First-principles data

MACE-MPA-0 (machine-learned potential) gives SnTiSi2O8 (space group Pmmm) (remark: without LO-TO splitting) a highest zone-center phonon frequency of 866 cm-1.
r2SCAN+D4 predicts that wurtzite indium phosphide (space group P6₃mc) (+2% uniaxial strain along [0001]) (remark: without LO-TO splitting) has a highest zone-center phonon frequency of 327 cm-1. Experimentally, InP (F-43m) has a highest zone-centre phonon of 304 cm⁻¹ (at room temperature, by Raman scattering, on a single crystal).